Measurements on Cs2AgF4 (Cmce) find a saturation moment per atom of 0.1143 μB (K2NiF4-type layered perovskite, powder, 5 K, field-magnetization scan). Cs₂AgF₄ (Cmce) was studied in SCAN, where its total magnetic moment per atom equals 0.14 μB per atom.
Experiment gives NiAl (Pm-3m) a formation enthalpy of -117 kJ/mol. Within optB86b-vdW, CsCl-type NiAl is found to have an E_f of -0.66 eV/atom.
When MoN (P63mc) is measured, the shear modulus is 190 GPa (ultrasonic sound velocities). delta-MoN (P63mc) was studied in LDA, where its polycrystalline shear modulus G equals 243 GPa, its effective isotropic Young modulus Y equals 602 GPa, its polycrystalline Poisson's ratio ν equals 0.241, its elastic stiffness coefficient c11 equals 609 GPa, its elastic stiffness coefficient c12 equals 222 GPa and its elastic stiffness coefficient c13 equals 258 GPa.
Measurements on CsIO3 (cubic, Pm-3m) find a formation enthalpy of -547 kJ/mol. CsIO3 (R3m) was studied in HSE06, corrected for spin-orbit coupling, where its E_f equals -0.85 eV/atom.
When SrPbO3 (Pnma) is measured, the band gap is 1.76 eV (optical). Within HSE06+D3, orthorhombic SrPbO₃ is found to have a calculated E_gap of 1.56 eV.
In the lab, EuO (Fm-3m) shows a volume of 17.01 Å³/atom (diffraction). EuO (Fm3̄m) was studied in vdW-DF2, where its V/N equals 17.4 A^3/atom.
CsYHgSe₃ (Cmcm) was studied in PBE, where its E_f equals -1.25 eV/atom.
Measurements on Sc2O3 (Ia-3) find an electronic permittivity of 3.96 (square of refractive index). cubic Sc2O3 (Ia-3) was studied in revPBE, where its electronic dielectric constant equals 4.57.
In the lab, LiH (Fm-3m) shows a longitudinal speed of sound of 10.67 km/s (polycrystal, 298 K, 6Li isotope, ultrasound), a transverse speed of sound of 6.83 km/s (polycrystal, 298 K, 7Li isotope, Voigt average of single-crystal constants, ultrasound) and a Debye temperature of 953 K (0 to 300 K, calorimetric, 7Li isotope, average over 0-300 K). LiH (Fm3̄m) was studied in BEEF-vdW, where its sound velocity, longitudinal equals 10.6 km/s, its transverse sound velocity v_t equals 7.16 km/s and its T_Debye equals 1150 K.
Experimentally, GdFeO3 (Pnma) has a highest zone-centre phonon of 640.5 cm⁻¹ (powder, 80 K, Raman). GdFeO3 (Pnma) was studied in PET-OMat, harmonic, on a structure that the potential relaxed and DFT didn't (remark: without LO-TO splitting), where its maximum zone-center phonon frequency (no LO-TO splitting) equals 628 cm^-1.
Experiment gives NiCr2O4 (Fddd) an ordered moment of 1.83 μB (for Ni, 2 K, neutron powder diffraction) and an ordered moment of 1.49 μB (for Cr, 2 K, neutron powder diffraction). Within r²SCANh, spinel NiCr₂O₄ (Fd3̄m) is found to have a local spin moment on Ni of 1.66 Bohr magnetons and a local spin moment on Cr of 2.42 Bohr magnetons.
When Cs (Im-3m) is measured, the volume is 110.45 Å³/atom (5 K, diffraction). Within r²SCANh, Cs-I is found to have a V/N of 123.6 A^3/atom.
Within LDA, MnPS₃ (C2/m) is found to have a total magnetic moment per atom of 0.00 μB per atom.
Experiment gives K2O (Fm-3m) a formation enthalpy of -361.5 kJ/mol (constant-enthalpy free-energy fit from 298 K). Within HSE06, antifluorite K2O (Fm-3m) is found to have an E_f of -0.97 eV/atom.
Measurements on ZnBr2 (I41/acd) find a = 11.434, c = 21.8 Å. Within BEEF-vdW, ZnBr₂ (I4₁/acd) is found to have a unit-cell edge length a of 12.159 Å and a unit-cell parameter c of 21.948 Å.
In the lab, Cr (Im-3m) shows a shear modulus of 115.3 GPa (bcc), a Young's modulus of 279 GPa (300 K, bulk), a Poisson's ratio of 0.21 (polycrystal, 295 K), a C11 of 350 GPa (single crystal, 300 K) and a C12 of 67.8 GPa (bcc, single crystal, 298 K). Within AM05, α-Cr is found to have a polycrystalline shear modulus G of 137 GPa, an effective isotropic Young modulus Y of 353 GPa, a polycrystalline Poisson's ratio ν of 0.292, an elastic stiffness coefficient c11 of 540 GPa, an elastic stiffness coefficient c12 of 154 GPa and an elastic stiffness coefficient c13 of 154 GPa.